Calculated properties

With hybrid DFT (HSE06), we obtain for SrCa2In6O12 (P-6) a computed least direct gap of 3.49 eV, a computed band gap with spin-orbit coupling of 3.49 eV, a density of 6.44 g/cm³ and an energy above competing phases of 26 meV/atom.

With HSE06 (on a learned potential's structures, which DFT didn't relax again where its forces were small, with any size correction from that potential's own relaxations, and in HSE06's lattice), we obtain for Sr6YCr(BO3)6 (R-3) a migration barrier for interstitial Cu along the easiest path, by HSE06 of 0.687 eV.

Calculations on a Li interstitial (Liᵢ) in Sr₃Ga₃SbSi₂O₁₄ (P321, #150) with the study of a defect (r2SCAN, against HSE06's band edges, with one trapped carrier's self-interaction removed) yield a defect's formation energy in mid-gap, under the growth that favours it of 0.44 eV and an interstitial's formation energy in mid-gap, from its element of -1.68 eV.

With DFT (r2SCAN), we obtain for a N interstitial (Nᵢ) in orthorhombic Gd₂TiO₅ (remark: with one O atom pushed out of its site) a binding energy of one added N atom of -3.52 eV and a volume that one added N atom takes up of 6.1 Å³.

With PET-OMAD, anharmonic (SCPH), at 300 K, on a structure that the potential relaxed and DFT didn't, we obtain for beta-quartz silicon dioxide (temperature: 300) a volume at 300 K by SCPH in a learned potential of 13.81 Å³ per atom. Experiment gives it a volume of 13.23 Å³/atom (diffraction).

With DFT (r2SCAN), we obtain for the (10-10) surface of NiCuSb2 (P-3m1) an adsorption energy of H by r2SCAN of 0.001 eV.

With DFT (r2SCAN), we obtain for the (211) surface of Co17Ni12 (I-43m) a surface energy of 2.4 J/m².

With r2SCAN+rVV10, we obtain for ZnAlSbTe (011̄8) (R3m, #160) a surface energy of 0.6 J/m².

Calculations on the (1 1 0) surface plane of bytízite (Cu₃SbSe₃) with DFT (r2SCAN) (remark: perhaps lowered by a distortion) yield a surface energy of 0.3 J/m².

Calculations on Li₂FeScSi₄O₁₂ (C2, #5) with r2SCAN+U yield a magnetic moment of 0.0 μB per atom.

Calculations on Zr₅Rh₂In₄ (1 2 0) (Pbam, #55) with DFT (r2SCAN) yield a work function of 4.0 eV.

With r2SCAN+rVV10, we obtain for rubidium hexafluoroarsenate(V) (RbAsF₆) (R3̄, #148) a shear modulus of 12 GPa and a Young's modulus of 31 GPa.

Calculations on SeF4 (P212121) with r2SCAN+rVV10 yield a shear modulus of 4 GPa and a Young's modulus of 11 GPa.

Calculations on a H interstitial (Hᵢ) in gold(III) oxide chloride (AuOCl) (R3̄, #148) with r2SCAN+rVV10, against HSE06's band edges yield a defect's deepest level, from the nearer band edge of 0.65 eV, a defect's donor level, below the conduction-band bottom of 0.65 eV and a formation energy of interstitial H⁺ at the valence-band top of -1.55 eV.

With DFT (r2SCAN), we obtain for CdMn31N32 (I4/mmm) a shear modulus of 125 GPa and a Young's modulus of 313 GPa.

Calculations on a neutral Se vacancy (VSe) in Ta₂Te₂Se (C2/m, #12) with r2SCAN+rVV10 yield a change of the net moment by a vacancy of 0.00 μB.

Calculations on a neutral Ni vacancy (VNi) in TiNiIr₂ (P4/mmm, #123) with DFT (r2SCAN) yield a change of the net moment by a vacancy of 0.00 μB.

Calculations on Y₁₅CoO₁₆(O₂)₈ (Cm, #8) with DFT (r2SCAN) yield a shear modulus of 56 GPa and a Young's modulus of 150 GPa.

With DFT (r2SCAN), we obtain for BaY2NiO5 (Immm) a largest atomic moment of 1.54 μB, a magnetisation of 0.00 T and a lead of parallel spins over the best other order of -87 meV per magnetic atom.

Calculations on Ga₂Se₅ (C2/m, #12) with HSE06+D3 yield a computed least direct gap of 2.19 eV, a computed band gap with spin-orbit coupling of 1.75 eV, a density of 5.44 g/cm³ and an energy above competing phases of 41 meV/atom.

With DFT (r2SCAN), we obtain for a H interstitial (Hᵢ) in LaMgGa₃ (I4̄m2, #119) a binding energy of one added H atom of -0.28 eV, a volume that one added H atom takes up of 3.4 Å³ and a change of the cell's net moment with one H atom added of 0.00 μB.

With hybrid DFT (HSE06), we obtain for Ba₈HfZr₇O₂₄ (I4/mmm, #139) a computed band gap of 4.7 eV.

Calculations on Ni₅Cu₂Sb (1 1 4) (I4/mmm, #139) with RPA, on RPBE's structures yield an adsorption energy of CO in the RPA of -1.44 eV.

With DFT (r2SCAN), we obtain for Al₃₂O (P4̄3m, #215) (no spin) a formation energy of -0.1 eV per atom.

Calculations on ZrAsSe (Immm, #71) with r2SCANh yield a magnetic moment of 0.0 μB per atom.

With r2SCAN+rVV10, we obtain for calcium zinc oxysulfide (CaZnOS) (P6₃mc, #186) a shear modulus of 39 GPa and a Young's modulus of 100 GPa.

With DFT (r2SCAN), we obtain for MoAlB MAB phase (Cmcm) a density of 6.39 g/cm³, an energy above competing phases of -44 meV/atom and a states at Fermi level of 0.22 per eV per atom. Experimentally, it has a density of 6.373 g/cm³.

With DFT (r2SCAN), we obtain for a dilute Ti solute in TiW15Ru48 (Fmm2) a heat of solution of the dopant of -0.47 eV, a heat of solution of the dopant at saturation of 1.16 eV, a change of volume by one atom of the dopant of 0.1 Å³ and a binding energy of the dopant with a vacancy of 0.20 eV.

Calculations on K₂Fe₄O₇ (P3̄1m, #162) with r2SCAN+U yield a density of 4.26 g/cm³ and an energy above competing phases of -5 meV/atom.

With DFT (r2SCAN), we obtain for Sc₃GeN₂ (101̄0) (P6₃/mmc, #194) a surface energy of 1.4 J/m².

Calculations on Nb₄SnC₃ (P6₃/mmc, #194) with DFT (r2SCAN) yield a volume of 14 Å³ per atom.

With DFT (r2SCAN), we obtain for the (1 0 0) surface plane of scandium monotelluride (ScTe) (Fm3̄m, #225) a surface energy of 0.3 J/m².